| crystal | symmetry | case | functional | remark | cell volume per atom [Å³ per atom] | expt. |
|---|---|---|---|---|---|---|
| Ge1 Se2 | I-42d | +1.5% strain applied along the [001] axis | PET-OMat-S (machine-learned potential) | - | 30.0 | - |
| tantalum niobium nitride (TaNb2N3) | C2/m | pressurized to 7.5 GPa | DFT (PBE) | - | 10.6 | - |
| HfNbTi2Si4 | Pmm2 | at 12 GPa | DFT (PBE) | - | 14.5 | - |
| platinum palladium nickel silicide (Pt2PdNiSi4) | Pm | (100) biaxial strain, ε = +2.4% | DFT (PBE) | - | 15.0 | - |
| vanadium chromium oxide (V3CrO8) | C2/m | (100) biaxial strain, ε = +1.5% | DFT (PBE) | - | 10.1 | - |
| Ba3SrNb2O9 | P63/mmc | at 6 GPa | CHGNet 0.3.0 (machine-learned potential) | - | 16.2 | Ba3SrNb2O9 (P63/mmc) at ambient pressure: volume = 16.33 Å³/atom (diffraction) |
| scandium gallium nitride (Sc3GaN4) | R-3m | - | DFT (PBE) | - | 11.1 | - |
| barium hafnium zirconium oxide (Ba2HfZrO6) | Fm-3m | - | SevenNet-l3i5 (machine-learned potential) | - | 15.1 | - |
| beta-Sn | I41/amd | +3% biaxial strain in the (001) plane | CHGNet 0.3.0 (machine-learned potential) | - | 30.7 | unstrained Sn (I41/amd): volume = 27.05 Å³/atom (diffraction) |
| tin lead silicide (Sn2Pb3Si3) | P3m1 | - | RPBE | - | 33.8 | - |
| Ge3 S2 Se3 Sn3 Te1 | Amm2 | pressurized to 0.5 GPa | CHGNet 0.3.0 (machine-learned potential) | doubtful: it relaxed to a cell whose proportions differ from the given one's by over 8% | 26.1 | - |
| S5 Se3 W4 | P3m1 | - | PET-MAD-S 1.6+D3(BJ) (machine-learned potential) | - | 18.9 | - |
| Hf4Nb3 | Imm2 | - | DFT-LDA | - | 19.1 | - |
| SnSi3C2Ge2 | Cm | +0.5% biaxial strain in the (010) plane | DFT (PBE) | - | 16.6 | - |
| silver gold manganese arsenide (AgAuMn2As2) | P-4m2 | - | SevenNet-l3i5 (machine-learned potential) | - | 17.6 | - |
| strontium hafnium tin oxide (Sr2HfSnO6) | P4/m | - | DFT (PBEsol) | - | 13.4 | - |
| PbCdSeTe | R3m | - | DFT (PBE) | - | 29.3 | - |
| tin silicide (SnSi7) | Amm2 | (001) biaxial strain, ε = -2% | GFN1-xTB (tight binding) | - | 22.5 | - |
| Ga2PAs | P3m1 | P3m1 order with 33% unlike pairs | DFT (PBEsol) | - | 21.3 | - |
| Sr2PbTiO6 | I4/m | - | DFT (PBEsol) | - | 13.1 | - |
| chromium boride (Cr3B4) | Immm | (001) biaxial strain, ε = -1% | PET-MAD-S 1.6 (machine-learned potential) | - | 7.7 | unstrained Cr3B4 (Immm): volume = 8.20 Å³/atom (diffraction) |
| intermetallic Ru7Co | Pmmm | - | PET-OMat-S (machine-learned potential) | - | 13.5 | - |
| Al3 As8 B5 | Cm | - | r2SCAN meta-GGA | - | 17.4 | - |
| Ge1 Si1 | Pmma | - | GFN1-xTB (tight binding) | - | 23.1 | - |
| intermetallic MnZn3 | Pm-3m | - | optB88-vdW | doubtful | 13.5 | - |
| indium gallium nitride (In3GaN4) | Pm | - | GFN1-xTB (tight binding) | - | 16.1 | - |
| intermetallic LiCu3 | I4/mmm | (110) biaxial strain, ε = -1.5% | PET-MAD-S 1.6 (machine-learned potential) | - | 11.3 | - |
| Cd1 S2 Te2 Zn3 | Cmm2 | +1.5% strain applied along the [001] axis | AM05 | - | 25.1 | - |
| Nb | Fm-3m | - | PET-OMat-S (machine-learned potential) | - | 18.9 | Nb (Im-3m): volume = 18.07 Å³/atom (diffraction) |
| WMo2VS8 | Imm2 | - | rev-vdW-DF2 | - | 17.6 | - |
| Sb2Te3 | R-3m | at 1 GPa | PBE+D3(BJ) | - | 30.8 | Sb2Te3 (R-3m) at ambient pressure: volume = 31.24 Å³/atom (diffraction) |
| I1 In2 P1 | P-6m2 | pressurized to 1 GPa | rev-vdW-DF2 | - | 35.4 | - |